Computed values

| Crystal | Symmetry | Case | Functional | Remark | Result | experiment |
|---|---|---|---|---|---|---|
| Al2CuPtRu2 | P4/mmm, No. 123 | - | SevenNet-0 (machine-learned potential) | - | formation energy from the elements -0.46 eV per atom | - |
| InCuO2 | R3m, No. 160 | external pressure of 1.5 GPa | LDA+U | - | density of electronic states g(E) within roughly 0.2 eV on either side of the Fermi level 0.298 states/eV per atom; average v_F 1.869 10⁵ m/s | - |
| Pt2GeSi | Pmc21, No. 26 | - | GGA-PBE | doubtful: it includes the strain energy of another functional's geometry | formation energy from the elements -0.53 eV per atom | - |
| Tl2S | - | 2D sheet | WC | - | in-plane ⟨Y_2D⟩ 13.44 N/m | - |
| ReSSe | R3m, No. 160 | - | PBE+D3(BJ) | - | C13 37.86 GPa; C33 62.77 GPa; C44 18.06 GPa; Poisson's ratio from the Hill-averaged bulk and shear moduli 0.256 | - |
| Ge2Sb2Se5 | Cm | +1.6% biaxial strain in the (010) plane | MACE-MPA-0 (machine-learned potential) | - | E_strained − E_unstrained 10.25 meV/atom; average in-plane normal stress (+ tensile, − compressive) 0.933 GPa | - |
| SnGe2SiO8 | Pm, No. 6 | -1.5% uniaxial deformation along [010] | rSCAN | - | hole effective mass m_h* harmonically averaged over directions 1.388 mₑ | - |
| PbCsBr3 | I4/mcm, No. 140 | - | r²SCAN | doubtful: it includes the strain energy of another functional's geometry | ΔE (vs. Pnma phase) 5.96 meV/atom | - |
| In4AsPSb2 | Pm, No. 6 | -2% uniaxial deformation along [100] | GGA-PBE | - | length of lattice vector a 6.201 Å; b 4.522 Å; c lattice constant 9.079 Å; D_calc 5.275 g/cm3; mean nearest-neighbor separation 2.676 Å; shortest In–X distance (X in the first shell) 2.588 Å | - |
| Si5Ge3 | P-43m, No. 215 | external pressure of 2 GPa | r²SCAN | - | conduction-band effective mass 0.32 mₑ | - |
| AgLuPF | R3m, No. 160 | - | HSE06@PBE | - | theoretical E_g 1.18 eV | - |
| Al2GaSb3 | P3m1, No. 156 | external pressure of 1 GPa | GW (G0W0@PBE) | - | theoretical lowest direct bandgap 1.097 eV | - |
| ScAl2N3 | P63mc | on the lattice of GaAl2N3 | AM05 | - | conduction-band effective mass 0.93 mₑ | - |
| YIn2Cu3O6 | C2/m | +2.4% uniaxial strain along [001], other dimensions held | GGA-PBEsol | - | theoretical lowest direct bandgap 0.894 eV | - |
| rhombohedral BiAgSe2 | R-3m, No. 166 | -1.5% uniaxial deformation along [0001] | GGA-PBE | - | mean atomic volume 25.1 Å3/atom | unstrained BiAgSe2 (R-3m): volume 24.77 Å³/atom (diffraction) |
| wurtzite ZnS | P63mc | -1% biaxial strain in the (0001) plane | PBEsol+D3(BJ) | - | theoretical lowest direct bandgap 1.949 eV | unstrained ZnS (2H, P63mc): band gap 3.91 eV (2 K, gap at Gamma) |